Computed values

When cesium rubidium chromium fluoride (CsRb$_{2}$CrF$_{6}$) [Fm$\bar{3}$m] is calculated with HSE06, the mean atomic volume is 20.6 A^3/atom.
When BeHg$_{4}$S$_{2}$Se$_{3}$ [Imm2] is calculated with SevenNet-0 (machine-learned potential), the mean atomic volume is 26.1 A^3/atom.
When Hf$_{2}$PtSe$_{4}$Te$_{2}$ [Cm] is calculated with HSE06+D3, the mean atomic volume is 25.7 A^3/atom.
When KCdFBr$_{2}$ [P2$_{1}$/m] is calculated with SevenNet-0+D3(BJ) (machine-learned potential), the mean atomic volume is 28.0 A^3/atom.
We ran PET-OMAD-S (machine-learned potential) on Li$_{4}$Rh$_{2}$AlGa intermetallic [P$\bar{4}$m2] and found that its mean atomic volume is 13.0 A^3/atom.
When Sc$_{2}$Pd$_{3}$Al intermetallic [P$\bar{3}$m1] is calculated with PET-OMat-S (machine-learned potential), the mean atomic volume is 16.9 A^3/atom.
When CsIBr [Cm] is calculated with CAM-B3LYP, the mean atomic volume is 57.7 A^3/atom.
We ran PBEsol on Ba3Zn2P4 [C2/m] and found that its mean atomic volume is 24.8 A^3/atom.
We ran rVV10 on SnGeSTe [Pm] and found that its mean atomic volume is 28.1 A^3/atom.
We ran PET-OMAD-S (machine-learned potential) on chalcopyrite zinc silicon diarsenide and found that its mean atomic volume is 21.4 A^3/atom.
We ran SevenNet-l3i5 (machine-learned potential) on DyAgCu$_{3}$Au intermetallic [Cm] and found that its mean atomic volume is 16.4 A^3/atom.
When magnesium zinc oxide (Mg$_{2}$Zn$_{3}$O$_{5}$) [C2] is calculated with MACE-MPA-0+D3(BJ) (machine-learned potential), the mean atomic volume is 12.0 A^3/atom.
When NiAgZn$_{4}$ intermetallic [C2/m] is calculated with r2SCAN+rVV10, the mean atomic volume is 13.5 A^3/atom.
We ran HSE06 on MgZnLa$_{2}$Sn$_{2}$ intermetallic [Immm] and found that its mean atomic volume is 27.6 A^3/atom.
When manganous carbonate [P2/c] is calculated with HSE06 (remark: not the ground state), the mean atomic volume is 10.8 A^3/atom. As measured, MnCO3 (R-3c) has a volume of 10.29 Å³/atom (295 K, diffraction).
We ran optB88-vdW on HfZrIr2W2 [Imm2] and found that its mean atomic volume is 17.6 A^3/atom.
When potassium trichloronickelate(II) [C2/m] is calculated with SevenNet-0 (machine-learned potential) (remark: doubtful: it relaxed to a cell whose proportions differ from the given one's by over 8%), the mean atomic volume is 29.0 A^3/atom. In the lab, KNiCl3 (P63cm) shows a volume of 23.80 Å³/atom (diffraction).
When hafnium niobium vanadium nitride (Hf$_{2}$NbVN$_{4}$) [Cm] is calculated with r2SCAN, the mean atomic volume is 10.9 A^3/atom.
When chromium iron cobalt boride (Cr$_{6}$FeCoB$_{4}$) [Amm2] is calculated with MACE-MPA-0 (machine-learned potential), the mean atomic volume is 9.1 A^3/atom.
We ran PET-MAD-S 1.6 (machine-learned potential) on W2TiSiC4 [P3m1] and found that its mean atomic volume is 12.2 A^3/atom.
When hafnium vanadium indium carbide (HfV$_{3}$In$_{2}$C$_{2}$) [P3m1] is calculated with PBEsol, the mean atomic volume is 14.0 A^3/atom.
We ran PET-MAD-S 1.6 (machine-learned potential) on CdPbP2 [I-42d] and found that its mean atomic volume is 27.0 A^3/atom.
We ran HSEsol on Ni$_{3}$Cu$_{5}$ intermetallic [Cmmm] and found that its mean atomic volume is 10.9 A^3/atom.
When cobalt silver antimonide (CoAgSb$_{2}$) [P$\bar{3}$m1] is calculated with r2SCAN+rVV10, the mean atomic volume is 19.8 A^3/atom.
When ZrSnO4 [C2/c] is calculated with r2SCAN, the mean atomic volume is 11.5 A^3/atom.
When Sn5SiN8 [R-3m] is calculated with PET-OMAD-S+D3(BJ) (machine-learned potential), the mean atomic volume is 12.1 A^3/atom.
When iron tungsten boride (FeW$_{3}$B$_{4}$) [Pc] is calculated with MACE-MPA-0 (machine-learned potential), the mean atomic volume is 10.0 A^3/atom.
When HfV intermetallic [Pm$\bar{3}$m] is calculated with PET-OMat-S (machine-learned potential), the mean atomic volume is 18.4 A^3/atom.
When thorium copper phosphide (ThCu$_{2}$P$_{2}$) [P$\bar{3}$m1] is calculated with r2SCAN, the mean atomic volume is 18.1 A^3/atom. Experiment gives it a volume of 18.18 Å³/atom (diffraction).
When Mg$_{2}$LaPt$_{2}$ intermetallic [I4/mmm] is calculated with SevenNet-l3i5 (machine-learned potential), the mean atomic volume is 21.1 A^3/atom.
We ran r2SCAN on FePt$_{3}$Ni$_{4}$ intermetallic [Immm] and found that its mean atomic volume is 12.7 A^3/atom.
We ran r2SCAN on KAlSTe [I2$_{1}$2$_{1}$2$_{1}$] and found that its mean atomic volume is 30.9 A^3/atom.